Simulation summary

At the Boltzmann equation in the hybrid HSE06 level, Li4V3OF11 [P1] (temperature: 300) shows a phonon ⟨Γ/ω⟩ at 300 K (HSE06, BTE) of 6.59 % and a HSE06 BTE fraction of phonon thermal conductivity arising from intermode tunneling at 300 K of 42.61 %. At the r2SCAN+U level, PbCu2O2 [C2/c] shows a volume per atom of 15.1 Å3/atom. Measurements on it find a volume of 15.08 Å³/atom (diffraction). At the Boltzmann equation in r2SCAN level, SrGa2As2 [P2/m, #10] shows a wave-like tunneling fraction of the lattice thermal conductivity at 300 K from the Boltzmann transport equation with r2SCAN of 5.22 %, a κ_L,max/κ_L,min at 300 K (r2SCAN, BTE) of 1.60, a worst-direction phonon thermal conductivity k_ph at 300 K (Boltzmann transport, r2SCAN) of 3.61 W/(m·K), a mean phonon Γ/ω (r2SCAN, 300 K) of 1.1 % and an average lattice thermal conductivity at 300 K from the Boltzmann transport equation with r2SCAN of 4.70 W/(m·K). According to DFT (r2SCAN), inverse perovskite Sc3AlC has a volume per atom of 18.2 Å3/atom. At the DFT (r2SCAN) level, the (20-21) surface of AgScO2 [P63/mmc] (remark: may be polar) shows a specific surface energy of 1.12 J m⁻². According to r2SCAN with the coupling to phonons, Zr2GeAs3 [P-4m2, #115] has an electronic heat capacity coefficient γ_el (r2SCAN functional) of 6.58 mJ/(mol K²). At the AMSET without the carriers' screening of phonons (r2SCAN's bands fitted to HSE06's, with spin-orbit coupling) level, BaTa8O14 [Pbam, #55] shows an AMSET hole drift mobility at T = 600 K of 1 cm²/Vs, a maximum p-type power factor at 600 K from AMSET of 1.3 μW/(cm K²), an AMSET thermopower at 600 K for 10¹⁹ cm⁻³ hole doping of 546 uV/K, a maximum p-type thermoelectric figure of merit at 600 K (assumed κ_L) of 0.08, a hole mobility μ_h at 600 K along the second-highest-mobility axis (AMSET) of 1 cm²/Vs and a polar optical phonon scattering rate of holes in the pure crystal at 600 K of 321.3 per ps. According to G0W0 from r2SCAN, Pt2RhGe [I4/mcm, #140] has an inelastic lifetime τ of 2 eV electrons in the G0W0 approximation of 7.0 fs, an electron inelastic mean free path λ at 2 eV in the G0W0 approximation of 3.6 nm, an electron inelastic mean free path λ at 5 eV in the G0W0 approximation of 1.8 nm, an inelastic lifetime τ of 2 eV holes in the G0W0 approximation of 3.6 fs and a hot-hole inelastic mean free path λ_h at 2 eV from one-shot GW of 0.8 nm. At the Boltzmann equation in r2SCAN level, PrGaO3 [Pnma] shows a wave-like tunneling fraction of the lattice thermal conductivity at 300 K from the Boltzmann transport equation with r2SCAN of 10.00 %, a κ_L,max/κ_L,min at 300 K (r2SCAN, BTE) of 1.28, a worst-direction phonon thermal conductivity k_ph at 300 K (Boltzmann transport, r2SCAN) of 5.08 W/(m·K), a mean ratio of phonon line width to phonon frequency at 300 K (DFT-BTE, r2SCAN) of 2.70 %, an average lattice thermal conductivity at 300 K from the Boltzmann transport equation with r2SCAN of 5.77 W/(m·K) and an average lattice thermal conductivity at 300 K for a grain size of 20 nm (r2SCAN) of 2.68 W/(m·K). At the vdW-DF-cx level, Nd2N [R-3m] shows a volume per atom of 23.5 Å3/atom. According to DFT (r2SCAN), YbPd [Pm-3m, #221] (remark: the magnetic order is undecided) has a net spin moment of 0.00 μ_B/atom. At the DFT (r2SCAN) level, Y4TaN5 [I4, #79] shows a ρ(300 K) of 27.3 micro-ohm cm. According to hybrid DFT (HSE06), ZnBeSe2 [I-42d, #122] has a lattice thermal conductivity along the most conductive direction at 300 K from the Boltzmann transport equation with HSE06 of 18.21 W/(m·K). According to r2SCAN+rVV10, InSbTe3 [R3m, #160] has a lowest zone-center optical phonon frequency of 38 cm⁻¹, an ω_max(Γ) with LO–TO splitting of 170 cm⁻¹ and a largest eigenvalue of the static dielectric tensor of 95.0. At the DFT (r2SCAN) level, Mg2Ga5(310) surface [I4/mmm, #139] shows a work function of 3.83 eV. According to perturbation theory (r2SCAN), MgGe2O3 [Pnma, #62] has an ε_∞ used in AMSET of 5.4. According to DFT (r2SCAN), HfTiInN [P-3m1, #164] (remark: without scattering by electrons; metallic, and in good metals electrons carry most of the heat; the lattice part leaves out scattering by electrons, so may be too high) has an electronic thermal conductivity LσT at 300 K (Wiedemann–Franz) of 21.00 W/(m·K), a κ_ph,a (300 K, r2SCAN BTE) of 18.81 W/(m·K), a r2SCAN lattice thermal conductivity κ_L in the b direction at 300 K from the phonon Boltzmann equation of 18.81 W/(m·K), a κ_ph ∥ c (300 K, BTE, r2SCAN) of 4.57 W/(m·K), an average lattice thermal conductivity κ_L at 300 K without isotope scattering (Boltzmann transport equation, r2SCAN) of 14.38 W/(m·K) and a κ_L along the highest-κ direction at 300 K (r2SCAN, BTE) of 18.81 W/(m·K). At the Boltzmann equation in r2SCAN level, NaBaBi [P-62m, #189] shows a relative coherence contribution to the lattice thermal conductivity at 300 K (r2SCAN) of 3.84 %, a κ_L,max/κ_L,min at 300 K (r2SCAN, BTE) of 1.39, a worst-direction phonon thermal conductivity k_ph at 300 K (Boltzmann transport, r2SCAN) of 1.56 W/(m·K), a mean phonon Γ/ω (r2SCAN, 300 K) of 1.6 % and an average lattice thermal conductivity at 300 K from the Boltzmann transport equation with r2SCAN of 1.76 W/(m·K). At the r2SCAN+rVV10 level, the (11-20) surface of Mg3Al2S6 [R3] shows a specific surface energy of 0.65 J m⁻². According to HSEsol, InAl2N3 [Cmc21, #36] has a formation energy of -1.07 eV/atom. At the r2SCAN+U level, Na2MnGeO4 [Pc, #7] shows a calculated band gap of 2.40 eV. At the DFT-PBEsol level, MnP-type MoAs [Pnma] shows a net spin moment of 0.00 μ_B/atom. At the DFT (r2SCAN) level, BWO (Bi2WO6) [Aea2, #41] shows a density ρ of 9.23 g/cm3, an energy above the lowest-energy combination of other phases of -44 meV atom⁻¹ and a cohesive energy (E_coh) of 5.13 eV/atom. In the lab, Bi2WO6 (Pca21) shows a density of 9.5 g/cm³. According to DFT (r2SCAN), MnPt2Se6 [C2/m] has a density ρ of 7.18 g/cm3, an energy above the lowest-energy combination of other phases of 14 meV atom⁻¹ and a cohesive energy (E_coh) of 3.82 eV/atom.